According to r2SCAN meta-GGA, hexagonal CrSi<sub>2</sub> (ε<sub>biax</sub> = -0.5% in the (0001) plane) (remark: without LO-TO splitting) has an ω<sub>max</sub>(Γ) of 496 cm^-1. Experimentally, unstrained CrSi2 (P6422) has a highest zone-centre phonon of 456 cm⁻¹ (single crystal, 295 K, circularly polarised Raman).
At the PBEsol+DMFT level, CrB-type NiB shows a calculated E<sub>g</sub> of 0.00 eV. When it is measured, the band gap is 0 eV (metallic, no gap).
According to rVV10, WSeTe [Pm] has a cell volume per atom of 24.4 Å^3/atom.
According to PET-OMAD-S (machine-learned potential), LaOBr [P4/nmm] (at 1.5 GPa) has a lowest zone-center optical phonon frequency (negative if imaginary) of 65.94 cm^-1.
According to r2SCAN meta-GGA, Sc3GaN4 [I4/mmm] (at 5 GPa) has a cell volume per atom of 10.8 Å^3/atom.
At the r2SCAN meta-GGA level, MgZnSeTe [Cc] shows a mean bond length at the Zn site for 4-fold coordination of 2.563 angstrom and a mean bond length at the Mg site for 4-fold coordination of 2.683 angstrom.
At the HSE06 hybrid DFT level, Zn<sub>5</sub>Cu<sub>4</sub> [I4/mmm] (at 16 GPa) shows a cell volume per atom of 11.8 Å^3/atom.
According to SevenNet-0 (machine-learned potential), Ta<sub>2</sub>WRu [Fm-3m] (remark: without LO-TO splitting) has an ω<sub>max</sub>(Γ) of 101 cm^-1.
At the r2SCAN meta-GGA level, Ca2ZnAl [Cmcm] shows a calculated density of 2.883 g/cc, a nearest-neighbor distance averaged over all atoms of 2.874 angstrom, a cell length a of 9.197 angstrom, a b of 7.612 angstrom, a lattice parameter c of 5.678 angstrom and an average nearest-neighbor distance at the 2-coordinate Zn site of 2.612 angstrom.
According to HLE17, GaAl<sub>2</sub>As<sub>3</sub> [Imm2] (at 2 GPa) has a calculated direct band gap of 1.947 eV.
According to DFT (PBEsol), LiInSb [P-3m1] has a Voigt–Reuss–Hill shear modulus of 19.59 GPa, a VRH-averaged elastic modulus E of 49.62 GPa, an elastic constant C<sub>11</sub> of 64.03 GPa, an elastic constant C<sub>12</sub> of 19.64 GPa, an elastic constant C<sub>13</sub> of 22.69 GPa and an elastic constant C<sub>33</sub> of 60.20 GPa.
According to mBEEF, IrO2 [P42/mnm] (-1.2% biaxial strain in the (110) plane) has an average DOS within approximately ±0.2 eV of the Fermi level of 0.470 states/eV per atom.
According to DFT (PBEsol), Pt<sub>3</sub>Li<sub>2</sub> [P-3m1] has a resistivity–mean free path product in the basal plane of 5.933 10⁻¹⁶ Ω m², a c-axis resistivity–mean free path product of 318.4 10⁻¹⁶ Ω m² and a Voigt-Reuss-Hill Poisson ratio ν<sub>VRH</sub> of 0.313.
According to optB88-vdW, SrMgAg<sub>2</sub>Ga<sub>2</sub> [P-3m1] has an average DOS within approximately ±0.2 eV of the Fermi level of 0.429 states/eV per atom.
At the r2SCAN+D3(BJ) level, Si2MoWO10 [P-1] shows a maximum zone-centre phonon frequency ω<sub>max</sub> of the modelled cell of 1098 cm^-1.
At the HSE06 hybrid DFT level, GeO<sub>2</sub> [I4<sub>1</sub>/amd] shows a calculated E<sub>g</sub> of 4.44 eV. Measurements on GeO2 (rutile, P42/mnm) find a band gap of 4.68 eV.
At the r2SCAN meta-GGA level, Mg<sub>3</sub>Cu<sub>2</sub>In [P4/mmm] (ε<sub>biax</sub> = +1.5% in the (001) plane) shows a cell volume per atom of 17.7 Å^3/atom.
According to PET-MAD-S 1.6 (machine-learned potential), Pb<sub>2</sub>BiInS<sub>5</sub> [Cmc2<sub>1</sub>] (remark: doubtful: it relaxed to a cell whose proportions differ from the given one's by over 8%) has an E<sub>f</sub> of -0.65 eV/atom.
At the HSE06 hybrid DFT level, Cd5S2Se3 [R-3m] shows a calculated E<sub>g</sub> of 0.50 eV.
According to DFT (PBEsol), ZrTiRh [P4/nmm] has an E<sub>f</sub> of -0.57 eV/atom.
According to DFT (PBEsol), YPd<sub>5</sub>Sb [P4/mmm] (remark: without LO-TO splitting) has an ω<sub>max</sub>(Γ) of 216 cm^-1.
According to rSCAN, BaSrNb2O6 [Fm-3m] has a cell volume per atom of 13.7 Å^3/atom.
At the r2SCAN meta-GGA level, MnRh<sub>2</sub> [C2/m] (remark: not the ground state) shows an E<sub>f</sub> of -0.23 eV/atom.
According to r2SCAN+SOC, TaNb<sub>3</sub>C<sub>2</sub>P<sub>2</sub> [P3m1] has an E<sub>f</sub> of -0.91 eV/atom.